First-principles data

MgGa2SnN4 in I-42m by r2SCAN+rVV10 => volume 12 Å³ per atom
tetragonal RhLaGe in I4₁md by PET-OMat-S (machine-learned potential) => volume 23 Å³ per atom
tetragonal AuCs₅SOSe in P4mm by GGA-PBEsol => volume 42 Å³ per atom
Cr2Co in Fd-3m, -1.5% biaxial strain in the (111) plane by r²SCAN => volume 11 Å³ per atom
monoclinic ZrSn₂Se₅Te in Cm by rVV10 => volume 28 Å³ per atom
tetragonal Al₂RhRu₃Ti₂ in P4/mmm by r2SCAN+SOC => volume 14 Å³ per atom
spinel zinc gallate in Fd3̄m, at 3 gigapascals by GFN1-xTB (tight binding) => volume 11 Å³ per atom
cubic Fe₄VMg in F4̄3m by r²SCAN (remark: doubtful) => volume 13 Å³ per atom
cubic InRhRuHf in F4̄3m by HSE => volume 16 Å³ per atom
rhombohedral Bi₂Sc₃ in R3̄m by PET-OMat-S (machine-learned potential) => volume 27 Å³ per atom
tetragonal V₄N₃ in I4/mmm by HISS => volume 9 Å³ per atom
orthorhombic TiHfSi in Ima2 by GGA-PBEsol => volume 17 Å³ per atom
trigonal platinum ditelluride in P3̄m1, +0.5% uniaxial deformation along [112̄0] by HSE => volume 25 Å³ per atom; vs experiment: unstrained PtTe2 (P-3m1): volume 24.43 Å³/atom (diffraction)
cubic Pb₂Ca₆NF in Fm3̄m by B3PW91 => volume 24 Å³ per atom
cubic IrMnTe in F4̄3m by r²SCAN => volume 19 Å³ per atom
hexagonal Ag₃Ni₂Zr in P6/mmm by PET-OMat-S (machine-learned potential) => volume 17 Å³ per atom
cubic Cu₇Si in Fm3̄m by HSE => volume 12 Å³ per atom
cubic InTlFr₂Cl₆ in Fm3̄m by r2SCAN+SOC => volume 34 Å³ per atom
tetragonal SnMgCa₂N in P4/mmm by GGA-PBEsol => volume 21 Å³ per atom
hcp Ru in P63/mmc, +2% uniaxial strain along [1-100] by GGA-PBEsol => volume 13 Å³ per atom; vs experiment: unstrained Ru (P63/mmc): volume 13.55 Å³/atom (diffraction)
Na3SbSe4 in I-42m by MACE-MPA-0 (machine-learned potential) => volume 33 Å³ per atom; vs experiment: Na3SbSe4 (I-43m): volume 26.38 Å³/atom (diffraction)
monoclinic MoPAs in C2/m by GGA-PBEsol => volume 15 Å³ per atom
orthorhombic AlFeCr₂ in Pmmm, biaxial ε_∥ = +1.2%, (001) plane by SCAN+rVV10 (remark: doubtful) => volume 12 Å³ per atom
monoclinic CdPb₂S₂Se in Cm by SevenNet-l3i5 (machine-learned potential) => volume 27 Å³ per atom